Calculated properties

Formula; Space group; System; Functional; Remark; Result; experiment
orthorhombic Tm3Cu4Si4; Immm; spin-restricted; r²SCAN; -; volume 16.7 Å³/atom; -
tetragonal Hf2PdAg2; I4/mmm; -; r²SCAN; -; volume 18.3 Å³/atom; -
Si: silicon with 3 B added and 1 Si removed, in charge state −1, structure 55c7c5; -; -; r²SCAN; -; energy change from the start -1.00 eV; -
monoclinic Th2ZnSb2N2; C2; -; r²SCAN; -; calculated E_gap 0.00 eV; -
cubic perovskite CsCaF3; -; -; r²SCAN; -; "ρ 4.14 g/cm^3; E_hull (compound itself excluded from the hull) -11 meV per atom; cohesion energy 4.82 eV/atom"; -
h-BN; -; -; HSE06+D3; -; heat of formation -1.35 eV/atom; formation enthalpy = -60.2 kcal/mol (hexagonal, 298 K, fluorine combustion calorimetry)
monoclinic SrPbGaF7; C2/m; -; r²SCAN; -; magnetic moment 0.00 μB/atom; -
orthorhombic Ir2Ga2B; Immm; -; r²SCAN; -; heat of formation -0.32 eV/atom; -
trigonal CuCdI3; P-3m1; -; optB86b-vdW; -; "ρ 5.78 g/cm^3; E_hull (compound itself excluded from the hull) 11 meV per atom"; -
tetragonal Cs2HgO2; I4/mmm; -; DD-r2SCANH with spin-orbit coupling; -; Eg^dir − Eg (DD-r2SCANH) 0.09 eV; -
tetragonal KLaF4; I41/amd; -; r²SCAN; -; heat of formation -4.02 eV/atom; -
CsSrAl5Sn; P4/nmm; -; r2SCAN+rVV10; -; heat of formation -0.24 eV/atom; -
AuBe71; P-62m; -; r²SCAN; -; "ρ 2.38 g/cm^3; E_hull (compound itself excluded from the hull) 11 meV per atom; cohesion energy 3.79 eV/atom; density of states at the Fermi energy 0.07 per eV per atom"; -
GeF2; P212121; (100) surface; r2SCAN+rVV10; -; specific surface energy 0.22 J/m^2; -
orthorhombic Na3ErCl6; Fddd; -; r2SCAN+rVV10; 4f moments left out; magnetic moment 0.00 μB/atom; -
Ti2TcCo; Fm-3m; -; r²SCAN; -; heat of formation -0.51 eV/atom; -
L21 Cu2ZrAl; -; compare: elements; GGA-PBEsol; -; DFT energy gap at the PBEsol level 0.00 eV; -
hexagonal BaLaAu; P63mc; -; r2SCAN+rVV10; -; "ρ 6.45 g/cm^3; E_hull (compound itself excluded from the hull) 185 meV per atom; cohesion energy 3.82 eV/atom; density of states at the Fermi energy 0.89 per eV per atom"; -
rock-salt ZnO; Fm-3m; -; r²SCAN; -; volume 9.7 Å³/atom; ZnO (P63mc): volume = 11.90 Å³/atom (298 K, diffraction)
Chevrel phase CdMo6S8; -; -; r²SCAN; -; heat of formation -0.80 eV/atom; -
pre-perovskite PbTiO3; I4/m; -; r²SCAN; -; "ρ 6.84 g/cm^3; E_hull (compound itself excluded from the hull) 5 meV per atom; cohesion energy 5.74 eV/atom"; PbTiO3 (macedonite, tetragonal, P4mm): density = 7.82 g/cm³ (natural mineral)
GaSe:Zn ([Zn] = 10^18.5 cm⁻³, growth temperature 900 °C, anion share 0.7); -; -; HSE06 defect energies in mass action; -; log10 p (cm^-3) 16.43; -
tetragonal SrSiP2; I-42d; -; r²SCAN; -; heat of formation -0.83 eV/atom; -
β-Mn-type Pd3Ag2S(211) slab; -; -; r²SCAN; on (211), with the saddle 0.47 eV below the gas; ΔE‡_diss from H2(g) (r²SCAN) 0.00 eV; -
tetragonal CoPt4CuAl2; P4/mmm; -; r²SCAN; -; volume 13.8 Å³/atom; -
hexagonal SrAgAs(0001) slab; P63/mmc; -; GGA-PBE; -; specific surface energy 0.76 J/m^2; -
Si-face 3C-SiC(111) terminated with 2/3 F and 1/3 Cl under +2% strain; -; -; GGA-PBEsol; -; energy of grafting -0.961 eV per site; -
tetragonal K2HgCl2F2(001) slab; I4/mmm; -; HSE06, with the vacuum from r2SCAN+rVV10; -; "ionization potential from the HSE06 hybrid functional 7.20 eV; electron affinity (EA) from the HSE06 hybrid functional 3.62 eV"; -
WSe2:Ta ([Ta] = 10^20.55 cm⁻³, growth temperature 1100 °C, anion share 0.7); -; -; VASP (PBEsol with hybrid band edges); -; "log10 p (cm^-3) 20.55; acceptor depth 0.158 eV; solute supersaturation Δμ -0.164 eV"; -
hexagonal Ni2BiSb(10-10) slab; P-6m2; -; RPBE; -; "DFT (RPBE) adsorption energy for H* -0.26 eV; *CH3 adsorption energy ΔE from RPBE 1.02 eV; RPBE adsorption energy difference ΔE_H − ΔE_CH3 -1.27 eV"; -
GdBO3; Pnma; -; r²SCAN; -; "ρ 6.47 g/cm^3; E_hull (compound itself excluded from the hull) 36 meV per atom; cohesion energy 7.02 eV/atom"; -
trigonal SrCaBe4As4; P-3m1; -; HSE; -; calculated minimum direct band gap 1.82 eV; -